Q: What does HSE06 give for Th2N2Te in I4/mmm?
A: The calculated minimum direct band gap is 2.38 eV.

Task: estimate the r2SCAN+rVV10 result for tetragonal Cs2TeI4 in #123.
Answer: static k value 7.0

Q: What does r2SCAN+rVV10 give for triclinic MgMnBr5 in #1?
A: The atomic volume is 27.6 A^3/atom.

Q: What does PBEsol give for rhombohedral HfMo8Ga in #166 (compare: mixture)?
A: The volume V from the PBE functional revised for solids (PBEsol) is 15.61 A^3/atom and the E_form at the PBEsol level is -0.055 eV per atom.

Q: What does r²SCAN give for Ti3Tc2H2 in I4/mmm?
A: The E_form is -0.52 eV per atom.

Task: estimate the r²SCAN result for tetragonal LuAsO4 in #141.
Answer: net magnetization 0.00 Bohr magnetons per atom

Q: What does r²SCAN give for orthorhombic Ca2TiO4 in #26?
A: The static k value is 69.4.

Task: estimate the r²SCAN result for CsTiF5 in P4/m.
Answer: high-frequency dielectric constant 2.22, lowest optical phonon frequency ω_opt(Γ) 38 cm^-1, ω_max(Γ) with LO–TO splitting 730 cm^-1, wavenumber of the lowest infrared-active vibration 71 cm^-1 and static birefringence Δn(0) 2.62

Q: What does r²SCAN give for trigonal CaAlSiH in #156?
A: The atomic volume is 17.4 A^3/atom.

Q: What does DD-r2SCANH with spin-orbit coupling give for Lu3InGe4O14 in R-3m?
A: The calculated E_gap is 5.48 eV.

Q: What does PBEsol give for tetragonal SrIn4 in #87?
A: The density is 6.62 g/cm3 and the DOS at the Fermi level is 0.39 per eV per atom.

Q: What does r2SCAN+rVV10 give for cubic LiVIrGa in #216?
A: The static k value is 49.4.

Q: What does r2SCAN+rVV10 give for monoclinic AgScF6 in #14?
A: The calculated E_gap is 1.10 eV.

Task: estimate the r²SCAN result for Pb2ZnF6 in I4/mmm.
Answer: atomic volume 13.7 A^3/atom

Task: estimate the r²SCAN result for trigonal Mg2OsH6 in #164.
Answer: atomic volume 10.6 A^3/atom

Task: estimate the Boltzmann equation in r2SCAN+rVV10 result for monoclinic Sr3Al2As4 in #15 (temperature: 300, grain: 50).
Answer: Tr(κL)/3 at 300 K from DFT (r2SCAN) and the Boltzmann transport equation 1.99 W m⁻¹ K⁻¹, smallest principal value of the lattice thermal conductivity tensor at 300 K from the Boltzmann transport equation with r²SCAN 1.59 W m⁻¹ K⁻¹, highest-to-lowest directional ratio of lattice thermal conductivity κl at 300 K obtained by solving the BTE with r2SCAN force constants 1.38, r2SCAN Boltzmann-equation mean phonon linewidth relative to frequency at 300 K 1.3 %, relative coherence contribution to the lattice thermal conductivity at 300 K (BTE, r2SCAN) 9 % and lattice part of the thermal conductivity at 50 nm grain size and 300 K calculated with dispersion-inclusive r²SCAN 1.2 W m⁻¹ K⁻¹

Q: What does r2SCAN, with a core hole give for orthorhombic LaCoGe2 in #63 (element: Co)?
A: The mean EB(Co 2p3/2) with the core hole included is 777.76 eV and the site-to-site spread in Co 2p3/2 binding energy (max − min) is 0.00 eV.

Task: estimate the r²SCAN result for tetragonal Cs2Rh2AuBi2 in #139.
Answer: net magnetization 0.00 Bohr magnetons per atom

Task: estimate the r²SCAN result for orthorhombic Th3C2As in #70.
Answer: net magnetization 0.00 Bohr magnetons per atom

Task: estimate the a calculation of effective masses (r2SCAN on HSE06's structure, without spin-orbit coupling) result for monoclinic Na2Cu2ZrS4 in #12.
Answer: energy separation between the VBM and the opposite-spin valence band edge 0.00 eV and larger of the average electron and hole effective masses in r2SCAN 0.85 m₀

Task: estimate the r2SCAN+rVV10 result for NaCaSb in P4/nmm.
Answer: E_form -0.94 eV per atom

Q: What does r2SCAN+rVV10 give for MgGe3Te4 in R3m?
A: The atomic volume is 26.7 A^3/atom.

Task: estimate the r²SCAN result for orthorhombic NaAg3O2 in #72.
Answer: atomic volume 15.8 A^3/atom
As measured, it has a volume of 16.00 Å³/atom (diffraction).

Q: What does HSE06 give for rhombohedral Lu2OsI2 in #166?
A: The calculated E_gap is 0.00 eV.

Q: What does r2SCAN+rVV10 give for triclinic GaB2F7 in #1?
A: The density is 2.83 g/cm3, the energy relative to competing phases is 24 meV per atom and the cohesion energy is 4.97 eV per atom.

Q: What does r²SCAN give for cubic antiperovskite Mn3CuN?
A: The vF (rms) is 4.06 10⁵ m/s and the ωp↑² − ωp↓² (↑ majority spin, ↓ minority spin) is 4.8 eV².

Task: estimate the r²SCAN result for triclinic Sr3Au2O6 in #1.
Answer: density 6.82 g/cm3, energy relative to competing phases 135 meV per atom and cohesion energy 4.42 eV per atom

Task: estimate the r²SCAN result for cubic MgNi6CdN2 in #225.
Answer: atomic volume 11.0 A^3/atom

Q: What does Boltzmann equation in r2SCAN give for delafossite CuCoO2 in #166 (temperature: 300)?
A: The Tr(κL)/3 at 300 K from DFT (r2SCAN) and the Boltzmann transport equation is 110.43 W m⁻¹ K⁻¹.

Q: What does HSE06 give for spinel CdAl2Se4?
A: The calculated E_gap is 2.47 eV.
Experiment gives CdAl2Se4 (I-4) an optical gap of 2.95 eV (assuming a direct transition, at room temperature, by optical transmittance and reflectance, on a single crystal).

Q: What does r²SCAN give for hexagonal CsCdSb in #194?
A: The net magnetization is 0.00 Bohr magnetons per atom.

Q: What does r2SCAN+rVV10 give for cubic La3SbN in #221?
A: The net magnetization is 0.00 Bohr magnetons per atom.